## Ti2InN MAX phase
WC results
density of states N(E) averaged over approximately E_F ± 0.4 eV: 0.521 states/eV per atom

## D019 Fe3Sn in P63/mmc
GGA-PBE results
density of states N(E) averaged over approximately E_F ± 0.4 eV: 0.678 states/eV per atom
spin polarization near the Fermi level: -21.48 %
highest spin magnetic moment among all atomic sites: 2.440 Bohr magnetons
measured: ordered moment = 2.27 μB (single crystal, for Fe, 2 K, SQUID saturation magnetisation per Fe)

## Ti2SiGe in C2/m
r²SCAN results
density of states N(E) averaged over approximately E_F ± 0.4 eV: 0.569 states/eV per atom

## PtNi3GeSi3 in Pm
r²SCAN results
density of states N(E) averaged over approximately E_F ± 0.4 eV: 0.285 states/eV per atom

## CoRhCu2Al8 in P422
r²SCAN results
density of states N(E) averaged over approximately E_F ± 0.4 eV: 0.410 states/eV per atom

## V in Im-3m
r²SCAN results
density of states N(E) averaged over approximately E_F ± 0.4 eV: 1.555 states/eV per atom
ħω_p (directional average): 8.179 eV
direction-averaged ρλ: 3.549 10⁻¹⁶ Ω m²
measured: plasma energy = 5.29 eV (from infrared Drude fit, optical)

## face-centered cubic Ag, neutral interstitial C (C_i), 27-atom cell
WC results
remark: doubtful
density of states N(E) averaged over approximately E_F ± 0.4 eV: 0.297 states/eV per atom

## ordered In0.5Al0.5Sn2P in P-6m2
GGA-PBE results
density of states N(E) averaged over approximately E_F ± 0.4 eV: 0.454 states/eV per atom

## cubic Laves phase HfV2, W on the vanadium site (W_V), 1 in 16
PW91 results
remark: doubtful
density of states N(E) averaged over approximately E_F ± 0.4 eV: 1.740 states/eV per atom

## SnCSi10 in Cm
GGA-PBE results
density of states N(E) averaged over approximately E_F ± 0.4 eV: 0.097 states/eV per atom
Voigt–Reuss–Hill shear modulus: 56.89 GPa
polycrystalline Young's modulus (Hill): 140.4 GPa
highest zone-center phonon frequency of the computed cell: 650.6 cm-1
energy of mixing ΔE_mix (reference states: SnSi5 and CSi5, both in space group Amm2): 10.95 meV per atom

## Ta3Mn3Sb2 in Pmm2, neutral Ta-on-Sb antisite (site 1 of 2), 32-atom cell
r²SCAN results
density of states N(E) averaged over approximately E_F ± 0.4 eV: 0.824 states/eV per atom
spin polarization near the Fermi level: -2.63 %
net spin magnetic moment per cell: 31.32 Bohr magnetons
highest spin magnetic moment among all atomic sites: 3.358 Bohr magnetons

## HfTaSe3Te in Pm
r2SCAN+D3(BJ)-ATM results
density of states N(E) averaged over approximately E_F ± 0.4 eV: 0.399 states/eV per atom

## SrGa2 in P6/mmm, Ca substituting for Sr, 1 in 8
vdW-DF-C09 results
density of states N(E) averaged over approximately E_F ± 0.4 eV: 0.411 states/eV per atom

## Ge3Si2C in P3m1, As on the Ge site (As_Ge) (next to 3 Ge and 1 Si), 1 in 12
GGA-PBE results
density of states N(E) averaged over approximately E_F ± 0.4 eV: 0.139 states/eV per atom

## beta-Sb2Te3, Cd on the Sb site (Cd_Sb) (site 2 of 2), 1 in 12
GGA-PBEsol results
density of states N(E) averaged over approximately E_F ± 0.4 eV: 0.545 states/eV per atom

## NiAl2O4 spinel
RPBE results
remark: doubtful
density of states N(E) averaged over approximately E_F ± 0.4 eV: 0.416 states/eV per atom
spin polarization near the Fermi level: -99.99 %

## Ni3In2S2 shandite, neutral missing In atom (v_In) (8-fold site), 28-atom cell
r²SCAN results
density of states N(E) averaged over approximately E_F ± 0.4 eV: 0.451 states/eV per atom

## Lu6ZnSnC2 in P4/mmm, B on the C site (B_C), 1 in 6
GGA-PBEsol results
density of states N(E) averaged over approximately E_F ± 0.4 eV: 0.464 states/eV per atom

## YScB4 in Pmmm
TPSS results
density of states N(E) averaged over approximately E_F ± 0.4 eV: 0.318 states/eV per atom

## L12 ScAl3, Ti on the Sc site (Ti_Sc), 25% Ti
r2SCAN+D3(BJ) results
density of states N(E) averaged over approximately E_F ± 0.4 eV: 0.291 states/eV per atom

## TiTaNb4N6 in P3m1, C on the N site (C_N) (site 1 of 6), 16.7% C
MS2 results
density of states N(E) averaged over approximately E_F ± 0.4 eV: 0.352 states/eV per atom

## NbWS2Se2 in Pmm2, Cl on the Se site (Cl_Se) (next to 1 Nb and 2 W), 25% Cl
optB88-vdW results
remark: doubtful
density of states N(E) averaged over approximately E_F ± 0.4 eV: 0.261 states/eV per atom

## TaNb2V3N6 in P-6m2
GGA-PBEsol results
density of states N(E) averaged over approximately E_F ± 0.4 eV: 0.195 states/eV per atom

## WMo3Se2Te6, sheet
vdW-DF-C09 results
density of states N(E) averaged over approximately E_F ± 0.4 eV: 0.317 states/eV per atom

## CaCo2As2 in I4/mmm
RPBE results
density of states N(E) averaged over approximately E_F ± 0.4 eV: 0.626 states/eV per atom
spin polarization near the Fermi level: 6.76 %
highest spin magnetic moment among all atomic sites: 0.687 Bohr magnetons
measured: ordered moment = 0.37 μB (for Co, 10 K, saturation magnetisation)

## pyrite-type PtSb2
GGA-PBEsol results
density of states N(E) averaged over approximately E_F ± 0.4 eV: 0.174 states/eV per atom

## VS2, Bi on the vanadium site (Bi_V) in a sheet, 1 in 12
r²SCAN results
density of states N(E) averaged over approximately E_F ± 0.4 eV: 0.523 states/eV per atom

## Sc8CuAg3Al4 in Pm-3m
DFT-LDA results
density of states N(E) averaged over approximately E_F ± 0.4 eV: 0.852 states/eV per atom
energy of mixing ΔE_mix (reference states: Sc2CuAl and Sc2AgAl, both in space group Fm-3m): -1.657 meV per atom

## Cu2NF in P-4m2, neutral missing Cu atom (v_Cu), 32-atom cell
PBE+rVV10L results
density of states N(E) averaged over approximately E_F ± 0.4 eV: 0.415 states/eV per atom

## ordered GaAs0.4Sb0.6 in R3m, Ge on the Ga site (Ge_Ga) (site 4 of 5), 20% Ge
DFT-LDA results
density of states N(E) averaged over approximately E_F ± 0.4 eV: 0.262 states/eV per atom

## hcp Al in P63/mmc
GGA-PBE results
density of states N(E) averaged over approximately E_F ± 0.4 eV: 0.410 states/eV per atom

## Sr2TiNbO6 in Fm-3m
revPBE results
density of states N(E) averaged over approximately E_F ± 0.4 eV: 0.212 states/eV per atom